Computed values

Compound, Symmetry, Case, Functional, Remark, Result, measured
Cr3Al4, I4/mmm, -2.4% biaxial strain in the (001) plane, GGA-PBEsol, -, ε⊥ (normal to the (001) plane) 2.998 %, -
Ga6AlN3As4, Imm2, -, vdW-DF2, -, V/N 19 Å^3/atom, -
BaSi4O9, C2, -, r²SCAN, doubtful, harmonic mean of the directional hole effective masses 2.100 m0, -
Sb2S7, P-1, -2% biaxial strain in the (001) plane, PET-MAD-S 1.6+D3(BJ) (machine-learned potential), -, V/N 25 Å^3/atom, -
Y4IrTe3, Cmmm, Imma order, PET-OMAD-S (machine-learned potential), -, polycrystalline shear modulus in the Voigt-Reuss-Hill approximation 30.18 GPa; polycrystalline Young's modulus (Hill) 78.53 GPa; highest Gamma-point phonon wavenumber of the calculated cell 191.5 1/cm; Poisson's ratio (Hill) 0.301; longitudinal acoustic velocity (polycrystalline average) 3.862 km s⁻¹; aggregate shear-wave velocity VS 2.061 km s⁻¹, -
W2Ir3Zn, P4/mmm, -, GGA-PBEsol, -, DOS near EF (about ±0.2 eV) 0.471 states/eV per atom, -
CaBiPO6, P312, -, GGA-PBEsol, -, formation energy per atom -1.9 eV/atom, -
Y5Nb2O12, C2/m, -, vdW-DF-cx, -, DOS near EF (about ±0.4 eV) 0.083 states/eV per atom, -
HfS2O6, P-3m1, -, optPBE-vdW, -, absorption edge at α = 10 μm⁻¹ 4.992 eV; reflectance R at λ = 589 nm 10.12 %; refractive index n (λ = 589 nm) 1.933; k (589 nm) 0.000; refractive index n (λ = 193 nm) 1.933; k (193 nm) 1.126, -
BaPbAl4Se4Te4, C222, -, PET-MAD-S 1.6 (machine-learned potential), -, lowest q = 0 optical phonon frequency ν_opt (minus sign if imaginary) -42.59 1/cm, -
Sr2Ge3Se8, C2/m, -, DFT-LDA, -, DOS near EF (about ±0.4 eV) 0.348 states/eV per atom, -
CuGaOTe, P4/nmm, -, GGA-PBEsol, without LO-TO splitting, ω_max(Γ) 537 1/cm, -
Ru7PtNi2, P3m1, -, GGA-PBEsol, -, V/N 13 Å^3/atom, -
CSe2, P42/mnm, -, r2SCAN+D4, -, V/N 31 Å^3/atom, -
NbRh2, Fd-3m, -, HSE, -, formation energy per atom -0.3 eV/atom, -
KNaSr2Cl6, R3, -, GGA-PBEsol, doubtful, harmonic mean of the directional hole effective masses 1.576 m0, -
TiPtAg2, P21/m, on the lattice of TiPtCo2, HSE, -, calculated E_gap 0.0 eV, -
CuAu-ordered Ga2PAs, -, +1% biaxial strain in the (001) plane, WC, -, V/N 22 Å^3/atom, -
SnBi4S7, P-3m1, -, SCAN+rVV10, doubtful, harmonic mean of the directional hole effective masses 0.607 m0, -
orthorhombic KCNS, -, +1% uniaxial strain along [100], GGA-PBEsol, -, low-frequency dielectric constant 6, "unstrained KCNS (Pbcm): static permittivity 7.9 (295 K, dielectric measurement at 2 MHz)"
Cd4Hf3SnO12, P-1, -1.5% uniaxial strain along [001], GGA-PBEsol, -, calculated E_gap 2.2 eV, -
YCrFeCoC, Pmmm, -3% biaxial strain in the (001) plane, GGA-PBEsol, -, maximum first-shell bond length around carbon 2.017 Å; ε⊥ (normal to the (001) plane) 1.625 %, -
Hf3Zr3N2, R32, at 3 GPa, N12, -, V/N 17 Å^3/atom, -
La3ZrIr2Rh2, P4mm, on the lattice of Y3ZrIr2Rh2, GGA-PBEsol, -, DOS near EF (about ±0.2 eV) 0.556 states/eV per atom, -
La2Ag3Al, Fmmm, +4.5% shear strain between [001] and [010], HSE, -, DOS near EF (about ±0.4 eV) 0.648 states/eV per atom, -
Mg3SiO, Imma, -, HSE, doubtful, calculated Eg (direct) 0.246 eV, -
MnFe3Co3Pt, Pmm2, +1.6% biaxial strain in the (010) plane, r²SCAN, -, DOS near EF (about ±0.2 eV) 0.578 states/eV per atom; spin polarization P close to the Fermi level -53.65 %; maximum local spin moment 3.462 μB; strain energy 7.361 meV atom⁻¹; avg. in-plane stress (+ = tension) 5.521 GPa, -
Ni3Ag5, Cmmm, spins ferromagnetic, GGA-PBEsol, doubtful, spin polarization P close to the Fermi level -23.06 %, -
PtAu2AgIn2, R3m, at 1.5 GPa, SevenNet-0 (machine-learned potential), -, V/N 22 Å^3/atom, -
BaRh3Pb2, P6/mmm, -, r²SCAN, -, formation energy per atom -0.3 eV/atom, -
IrNi5CuPd, Immm, -, GGA-PBEsol, -, crystal density 11.75 g/cm³; average nearest-neighbor distance 2.530 Å; unit cell dimension a 5.066 Å; lattice parameter b 5.169 Å; c-axis lattice parameter 7.074 Å; mean distance d_avg of the 12 nearest atoms from the Pd site 2.540 Å, -
HfLi4Zn, F-43m, -, DFT-LDA, -, DOS near EF (about ±0.2 eV) 0.387 states/eV per atom, -